DFT results

| Formula | Symmetry | Case | Method | Remark | Result | expt. |
|---|---|---|---|---|---|---|
| ordered NiGe0.125Si0.875 | #2 | (0 1 1) face, nonmagnetic calculation | r²SCAN | - | electron work function 4.7 eV | - |
| ordered Ba0.5Sr0.5CN2 | #166 | - | HSEsol | - | formation energy from the elements -0.9 eV/atom | - |
| LiEuN | #131 | - | r²SCAN | - | volume 16 A^3/atom | - |
| Ta3Cu2C2 | #166 | (0001) face | r²SCAN | - | γ_surf 1.5 J/m2 | - |
| tantalum | #62 | - | r²SCAN | - | weighted surface energy of the Wulff shape 2.65 J/m2; fraction of the Wulff shape covered by the predominant {hkl} family 21 %; flatness of the equilibrium crystal shape 1; elongation of the Wulff shape 1; Wulff shape sphericity Ψ 0.96; energy of formation for a particle 5 nanometres in size 0.411 eV/atom | Ta (Im-3m): mean surface energy = 2.5 J/m² (at the melting point) |
| wurtzite beryllium telluride | #186 | - | r2SCAN+rVV10 | - | D_calc 5.06 g/cc; energy relative to the most stable decomposition products 7 meV/atom; energy of cohesion 3.65 eV/atom | BeTe (F-43m): cohesive energy = 661 kJ/mol (heats of formation); BeTe (zincblende, F-43m): density = 5.09 g/cm³ (calculated density) |
| half-Heusler titanium cobalt antimonide | - | (1 1 0) face | r²SCAN | on (110), next to Co and Ti | energy barrier for H2 dissociation from the molecularly adsorbed state (r²SCAN) 0.00 eV | - |
| Mg3RuI8 | #164 | - | HSE06+D3 | - | calculated minimum vertical gap between the valence and conduction bands 2.91 eV; D_calc 5.37 g/cc; energy relative to the most stable decomposition products -5 meV/atom | - |
| Pb3BiIr4O14 | C2/m | - | r²SCAN | the magnetic order is undecided | net magnetic moment μ 0.0 Bohr magnetons per atom | - |
| Si15C13O4 | #119 | - | r2SCAN+rVV10 | - | volume 10 A^3/atom | - |
| NaCu4Cd7 | #127 | - | GGA-PBEsol | - | G 19 GPa; Young's modulus 52 GPa | - |
| TaNi2Te2 | Pnma | - | r²SCAN | - | volume 21 A^3/atom | volume = 19.68 Å³/atom (diffraction) |
| YMg16Si7O31F | #160 | - | r2SCAN0 | - | volume 10 A^3/atom | - |
| ordered CdSn0.5Ge0.5N2 | #7 | (0 1 0) face | the study of adsorption in HSE06 (starting from r2SCAN+rVV10's structures) | - | E_ads(S) from HSE06 -0.43 eV | - |
| ordered Ba0.2Ca0.8O | #166 | - | r²SCAN | - | compression modulus 105 GPa | - |
| LiNbO3-type zinc metagermanate | #161 | - | HSE | - | formation energy from the elements -1.6 eV/atom | - |
| NASICON NaMo2(PO4)3 | - | (01-12) face | r²SCAN | - | r2SCAN-calculated energy of nondissociative adsorption of H2 -0.43 eV | - |
| Ba5Bi2Te2 | #63 | neutral tellurium vacancy, under tellurium-rich conditions | r2SCAN+rVV10 | - | energy of formation 3.6 eV | - |
| Th3HfO8 | P21/c | - | r²SCAN | - | formation energy from the elements -4.1 eV/atom | - |
| Li2Ca2MgSn2Te6 | R3m | interstitial H | the study of a defect (r2SCAN, against HSE06's band edges) | - | mid-gap defect formation energy in the most favourable chemical-potential limit 1.46 eV | - |
| Ga2HfSe4 | #156 | - | HSE | - | calculated energy band gap 1.4 eV | - |
| La5Cu3GaSi4BrF | #160 | - | r2SCAN+rVV10 | - | G 35 GPa; Young's modulus 91 GPa | - |
| ordered Ca4Mg0.5Cd1.5As2Te3 | #156 | - | r2SCAN+rVV10 | - | net magnetic moment μ 0.0 Bohr magnetons per atom | - |
| CaPt3Al2 | #191 | - | r²SCAN | - | net magnetic moment μ 0.0 Bohr magnetons per atom | - |
| sodium germanate | #36 | - | r²SCAN | - | net magnetic moment μ 0.0 Bohr magnetons per atom | - |
| MgAlIO6 | #102 | - | r²SCAN | - | self-trapping energy for holes 0.28 eV; hole polaron level above the VBM 1.48 eV | - |
| Ho2Ti2O7 | Fd-3m | - | r2SCAN+U | - | formation energy from the elements -3.7 eV/atom | - |
| Ca13Pb2Ti15Tc2O48 | P1 | - | r²SCAN | - | D_calc 4.77 g/cc; energy of cohesion 6.32 eV/atom | - |
| KInB2N2 | P31m | - | r²SCAN | - | volume 21 A^3/atom | - |
| TiVGaGeC | #62 | (1 0 0) face | r²SCAN | - | electron work function 4.7 eV | - |
| NiRh2Pt2 | I4/mmm | (001) surface | r²SCAN | - | γ_surf 2.4 J/m2 | - |
| NiHf6Te8 | #148 | (2-1-13) face, nonmagnetic calculation | r²SCAN | - | electron work function 4.1 eV | - |